Computed values

Q: What does PET-MAD-S 1.6 (machine-learned potential) give for zinc-blende ZnS [F-43m]?
A: The mean lattice thermal conductivity at 300 K is 46.85 W/(m K) and the mean lattice thermal conductivity at 300 K with a single isotope of each element is 54.48 W/(m K).
Experiment gives ZnS (F-43m) a thermal conductivity of 27 W/(m K) (300 K).